Simulation summary

With r²SCAN+rVV10, we obtain for arsenious sulfide (C2) a V/N of 23.9 Å^3/atom. Experiment gives As2S3 (P21/c) a volume of 23.14 Å³/atom (diffraction).